Calculated properties

DFT (PBEsol) predicts that NaNiVO4 (Cmcm) (remark: doubtful) has a magnetization M of 0.29 μB/atom. LDA+SOC gives WSSe (P-6m2, no. 187) (-3% biaxial strain in the (0001) plane) a calculated bandgap energy of 0.58 eV. Experiment gives WSSe (P3m1) an optical gap of 1.84 eV (film, 1 layer, photoluminescence band centre).